DFT results

Y4ZrN5 in I4/m | r²SCAN+rVV10 | incompressibility: 191 GPa
HgK2Sb2Sr in #26 | r²SCAN+rVV10 | incompressibility: 27 GPa
GeK2MgO4 in #29 | r²SCAN+rVV10 | incompressibility: 61 GPa
O2SbTl in #82 | r2SCAN | incompressibility: 18 GPa
InMgSb in #129 | r²SCAN+rVV10 | incompressibility: 35 GPa
Ir2Te4Zn in #227 | r²SCAN+rVV10 | incompressibility: 86 GPa
N3Ti2V in #164 | r2SCAN | incompressibility: 276 GPa
MoSi2 in Cccm | r2SCAN | incompressibility: 221 GPa; vs expt.: MoSi2 (I4/mmm): bulk modulus 210 GPa
GeTe4Zn2 in #82 | r²SCAN+rVV10 | incompressibility: 38 GPa
C2TaW in #123 | r2SCAN | incompressibility: 361 GPa
CaMgS4Sn2 in #166 | r²SCAN+rVV10 | incompressibility: 66 GPa
Ge5Si in #55 | r2SCAN | incompressibility: 72 GPa
Al2Be3Co in #194 | PBEsol | incompressibility: 142 GPa
Al2As4SeSnZn2 in #119 | r2SCAN | incompressibility: 66 GPa
Mn5S8Sc2 in #139 | r2SCAN | incompressibility: 81 GPa
rhombohedral BiFeO3 | r²SCAN+U+rVV10 | incompressibility: 124 GPa; vs expt.: bulk modulus 100 GPa (powder, synchrotron XRD in a diamond anvil cell at room temperature)
Ba5Cu7K7O12 in #8 | r²SCAN+U | incompressibility: 49 GPa
LiNb3O8 in #14 | r2SCAN | incompressibility: 106 GPa
O5SV in #5 | r²SCAN+U | incompressibility: 52 GPa
BGe2IrOs2Sc3 in #38 | r2SCAN | incompressibility: 183 GPa
HgS3Zn2 in #43 | r2SCAN | incompressibility: 71 GPa
Li3P in Pm-3n | r²SCAN+rVV10 | incompressibility: 46 GPa; vs expt.: Li3P (hexagonal Na3As-type, P63/mmc): bulk modulus 30 GPa (powder, 300 K, XRD pressure-volume data)
Ra2SiO4 in C2/m | r2SCAN | incompressibility: 68 GPa
O6Se2Si in #147 | r2SCAN | incompressibility: 26 GPa
MoO4Zn in #13 | r2SCAN | incompressibility: 148 GPa
F4Na2Ni in #55 | r2SCAN | incompressibility: 64 GPa
BeNi2Si2 in #164 | PBEsol | incompressibility: 184 GPa
AgInZr in #216 | r2SCAN | incompressibility: 100 GPa
CoRuSi2 in #123 | r2SCAN | incompressibility: 252 GPa
Na4O5Po in #2 | r2SCAN | incompressibility: 61 GPa
Mn4Fe3 in P6/mmm | r2SCAN | incompressibility: 98 GPa
F2Hf4N3 in #164 | r²SCAN+D4 | incompressibility: 90 GPa